DFT results

Q: What does r2SCAN give for MoCoNi [P3m1, #156] (remark: doubtful)?
A: The average volume per atom is 12.6 Å³/atom.

Task: estimate the PET-OMat-S (machine-learned potential) result for Na$_{9}$Si$_{4}$ [Cmcm, #63].
Answer: min. optical phonon freq. at Γ (imag. as negative) 19.74 cm^-1

Q: What does HSE06 give for Ce$_{2}$ZrO$_{6}$ [P$\bar{3}$m1, #164] (-0.8% (0001) biaxial strain)?
A: The computed band gap E$_{g}$ is 3.33 eV.

Q: What does PBE+D3(BJ) give for Nb2SSe3 [P3m1]?
A: The E$_{f}$ is -0.93 eV per atom.

As measured, unstrained HfO2 (phase not stated) has a static permittivity of 25 (298 K).
Q: What does PBEsol give for hafnium oxide [P4$_{2}$/nmc, #137] (+2% axial strain in the [001] direction) (remark: doubtful)?
A: The total (electronic + ionic) dielectric constant is 84.0.

As measured, unstrained Na2NiAlF7 (Imma) has a saturation moment per atom of 0.00755 μB (spontaneous moment, extrapolated to 0 K, magnetisation).
Task: estimate the HSE06 result for Na$_{2}$NiAlF$_{7}$ [Imma, #74] (+2.4% [100]/[001] shear strain).
Answer: magnetic moment 0.18 Bohr magnetons per atom

Task: estimate the LDA result for CuPt [P4/mmm, #123] (at p = 4.5 GPa) (remark: doubtful).
Answer: density of states within about 0.2 eV of the Fermi energy 0.916 states/eV per atom

Task: estimate the LDA result for CoZnS$_{2}$ [Cm, #8].
Answer: density of states within about 0.4 eV of the Fermi energy 0.731 states/eV per atom and maximum site-projected spin moment 1.438 Bohr magnetons

Task: estimate the CHGNet 0.3.0+D3(BJ) (machine-learned potential) result for ordered Hf$_{0.5}$Zr$_{0.25}$Ti$_{0.25}$O$_{2}$ [I$\bar{4}$, #82] (-2.4% (100) biaxial strain).
Answer: energy relative to the unstrained structure 12.43 meV/atom and avg. in-plane stress (+ = tension) -8.640 GPa

Task: estimate the r2SCAN result for Co$_{3}$Ni$_{4}$Cu$_{3}$ [P3m1, #156] (-1% (0001) biaxial strain).
Answer: magnetic moment 0.80 Bohr magnetons per atom

Q: What does PBE+D3(BJ) give for W$_{3}$NbS$_{2}$Se$_{6}$ [P3m1, #156]?
A: The volumetric mass density is 8.404 g/cc, the average nearest-neighbor distance is 2.507 angstrom, the lattice constant a is 3.277 angstrom, the c is 25.13 angstrom and the average distance from the Nb site to its 6 nearest neighbors is 2.566 angstrom.

In the lab, ErNiSb (F-43m) shows a volume of 20.55 Å³/atom (diffraction).
Task: estimate the MACE-MPA-0 (machine-learned potential) result for half-Heusler ErNiSb [F$\bar{4}$3m, #216].
Answer: average volume per atom 21.1 Å³/atom

Q: What does LDA give for a sheet of TaMoSe$_{4}$ (uniaxial ΔL/L$_{0}$ = +1% along the in-plane direction orthogonal to a shortest lattice vector)?
A: The WF is 5.69 eV.

Task: estimate the PBEsol result for TaTiGe$_{2}$ [Immm, #71].
Answer: E$_{f}$ -0.36 eV per atom

Task: estimate the PBEsol result for silica [I4/mmm, #139] (-3% axial strain in the [100] direction).
Answer: energy relative to the unstrained structure 0.338 meV/atom and axial stress under uniaxial loading (tensile positive) -0.423 GPa

Task: estimate the Stillinger-Weber (force field) result for Cd2SSe [P-4m2].
Answer: Voigt–Reuss–Hill shear modulus 35.94 GPa, E$_{Hill}$ 89.14 GPa, elastic tensor component C$_{11}$ 107.6 GPa, elastic tensor component C$_{12}$ 26.47 GPa, elastic tensor component C$_{13}$ 37.36 GPa and elastic tensor component C$_{33}$ 96.96 GPa

Task: estimate the PBEsol result for a sheet of nickel bromide.
Answer: ionization potential (IP) 5.75 eV

Q: What does PBE+U give for LiYCo$_{2}$F$_{8}$ [I422, #97]?
A: The E$_{f}$ is -3.14 eV per atom.

Task: estimate the PBE result for LuYO$_{3}$ [P6$_{3}$/mmc, #194] (remark: doubtful).
Answer: direction-averaged hole mass m$_{h}$ (harmonic mean) 1.063 mₑ

When BN (cubic, F-43m) is measured, the shear modulus is 405 GPa (polycrystal, 298 K). When BN (hexagonal, P63/mmc) is measured, the Young's modulus is 35 GPa (ceramic, hot-pressed, perpendicular direction).
Task: estimate the PW91 result for w-boron nitride [P6$_{3}$mc, #186].
Answer: Voigt–Reuss–Hill shear modulus 384.9 GPa, E$_{Hill}$ 860.4 GPa, elastic tensor component C$_{11}$ 930.9 GPa, elastic tensor component C$_{12}$ 130.8 GPa and elastic tensor component C$_{13}$ 59.11 GPa

Q: What does PBE give for ordered HfTa$_{0.5}$Nb$_{0.5}$C$_{2}$ [Imm2, #44] (remark: doubtful)?
A: The ΔE vs. P4/mmm order is 1.443 meV/atom.

Q: What does r2SCAN give for SnSiO$_{3}$ [Pm$\bar{3}$m, #221]?
A: The elastic tensor component C$_{44}$ is 214.4 GPa, the Voigt-Reuss-Hill Poisson ratio ν$_{VRH}$ is 0.259, the longitudinal wave velocity of the polycrystalline aggregate is 7.887 km s⁻¹, the shear sound speed (polycrystalline) is 4.497 km s⁻¹ and the elastic Debye temperature θ$_{D}$ is 691.8 K.

Q: What does PBEsol give for monoclinic lanthanum tantalate [P2$_{1}$/c, #14] (+1.5% axial strain in the [100] direction)?
A: The energy relative to the unstrained structure is 1.205 meV/atom and the axial stress under uniaxial loading (tensile positive) is 2.150 GPa.

Task: estimate the PBEsol result for MgCu$_{4}$O$_{5}$ [R$\bar{3}$m, #166] (remark: doubtful).
Answer: average volume per atom 9.2 Å³/atom